Computed values

Task: estimate the BLYP+D3 result for HP1-SiS2 [P2_1/c].
Answer: harmonic mean of the directional hole effective masses 1.673 m_0

Task: estimate the MACE-MPA-0 (machine-learned potential) result for ZrTa3CrN5 [R3m] (remark: without LO-TO splitting).
Answer: ω_max(Γ) 511 1/cm

Task: estimate the MACE-MPA-0 (machine-learned potential) result for Mo4Ru3Ni3 [P3m1].
Answer: frequency of the lowest Γ-point optical mode (negative values denote imaginary frequencies) -32.74 1/cm

Task: estimate the DFT (PBEsol) result for Ti4Ni4GeSi3 [Pm].
Answer: shortest Ti–X distance (X in the first shell) 2.560 Å and longest Ti–X distance (X = first-shell neighbor) 3.237 Å

Task: estimate the DFT (PBEsol) result for TiNbAl6 [C2/m].
Answer: formation energy -0.4 eV per atom

Task: estimate the r2SCAN meta-GGA result for MgTi2TaO6 [R3] (biaxial ε∥ = -0.8%, (0001) plane).
Answer: strain component in the direction normal to (0001) 0.935 %

Q: What does AM05 give for Mn3FeHg2Al2 [Fmmm] (at the lattice parameters of Mn3FeZn2Al2)?
A: The DOS near EF (about ±0.2 eV) is 0.578 states/eV per atom, the near-EF spin polarization is -52.55 % and the largest local spin magnetic moment μ_spin is 2.449 Bohr magnetons.

Task: estimate the r2SCAN meta-GGA result for Ta3Ag [Pm-3n].
Answer: DOS near EF (about ±0.2 eV) 1.447 states/eV per atom

Task: estimate the HSE06+D3 result for CF5NS2 [P-1] (biaxial ε∥ = +1%, (100) plane).
Answer: longest C–X distance (X = first-shell neighbor) 1.216 Å

Q: What does N12 give for Li2ReSe3 [R-3c]?
A: The cell volume per atom is 16 Å3/atom.

Q: What does r2SCAN meta-GGA give for LuScO3 [R3m]?
A: The cell volume per atom is 13 Å3/atom.

Task: estimate the r2SCAN meta-GGA result for Sc2Au2Cd3 [R-3m] (biaxial ε∥ = -3.6%, (0001) plane).
Answer: cell parameter a 4.639 Å, c lattice constant 22.33 Å, volumetric mass density 9.826 g/cm3, average nearest-neighbour interatomic distance 2.764 Å, shortest Cd–X distance (X in the first shell) 2.798 Å and longest Cd–X distance (X = first-shell neighbor) 3.196 Å

Q: What does CHGNet 0.3.0 (machine-learned potential) give for RbKC2O2 [Cmcm] (+1.5% uniaxial strain along [010])?
A: The cell volume per atom is 18 Å3/atom.

Task: estimate the r2SCAN meta-GGA result for Rb2InBiI6 [R3].
Answer: me* 0.27 m_0

Q: What does SevenNet-l3i5 (machine-learned potential) give for a sheet of InS (remark: without LO-TO splitting)?
A: The ω_max(Γ) is 260 1/cm.

Task: estimate the rev-vdW-DF2 result for 1T-VTe2 [P-3m1] (AFM, alternating (0001) planes).
Answer: cell volume per atom 25 Å3/atom
Experimentally, VTe2 (C2/m) has a volume of 24.47 Å³/atom (diffraction).

Q: What does HSE06 hybrid DFT give for Cs2NaFeF6 [Fm-3m]?
A: The total magnetic moment per atom is 0.5 Bohr magnetons per atom.

Task: estimate the SevenNet-0 (machine-learned potential) result for CoIr2Pd3 [R32].
Answer: formation energy 0.1 eV per atom

Q: What does MS1 give for Cd3PbSe4 [Pm-3m]?
A: The formation energy is -0.4 eV per atom.

Q: What does PET-OMat-S (machine-learned potential) give for MgHg7S4Se4 [P3m1] (+1.2% biaxial strain in the (11-20) plane)?
A: The strain energy per atom is 1.690 meV per atom and the average in-plane stress (σxx + σyy)/2 (tensile > 0) is 0.797 GPa.

Q: What does DFT (PBEsol) give for In6N4PAs [P3m1] (biaxial ε∥ = -1%, (0001) plane)?
A: The cell volume per atom is 19 Å3/atom.

Q: What does SOGGA11 give for CH4N2Se [P4/nmm] (at 1 GPa)?
A: The calculated E_gap is 4.2 eV.

Task: estimate the SevenNet-0 (machine-learned potential) result for LTO La2CuO4.
Answer: cell volume per atom 14 Å3/atom
In the lab, it shows a volume of 13.63 Å³/atom (diffraction).

Q: What does SevenNet-0 (machine-learned potential) give for Ga4PAsSb2 [Amm2]?
A: The cell volume per atom is 26 Å3/atom.

Q: What does HSE06 hybrid DFT give for Ba4RhAu [C2/m]?
A: The frequency of the lowest Γ-point optical mode (negative values denote imaginary frequencies) is 35.27 1/cm.

Task: estimate the SCAN+rVV10 result for BiAsS4 [I-4] (remark: doubtful: it relaxed to a cell whose proportions differ from the given one's by over 8%).
Answer: formation energy -0.1 eV per atom

Task: estimate the PET-OMat-S (machine-learned potential) result for Zr4Ir4Si3Ge [Pm].
Answer: cell volume per atom 16 Å3/atom

Q: What does DFT (PBEsol) give for V3Ni4 [I4/mmm]?
A: The cell volume per atom is 11 Å3/atom.

Task: estimate the rMS-RPBEl result for Hf2ScN [P6_3/mmc].
Answer: DOS near EF (about ±0.2 eV) 0.892 states/eV per atom

Q: What does SevenNet-l3i5 (machine-learned potential) give for Ta7W [R-3m]?
A: The frequency of the lowest Γ-point optical mode (negative values denote imaginary frequencies) is 62.31 1/cm.

Q: What does r2SCAN meta-GGA give for La3Cu2Zn4 [C2/m]?
A: The formation energy is -0.3 eV per atom.

Q: What does r2SCAN meta-GGA give for W2CoPt2Si4 [P3m1] (at the lattice parameters of W2CoNi2Si4)?
A: The DOS near EF (about ±0.2 eV) is 0.368 states/eV per atom.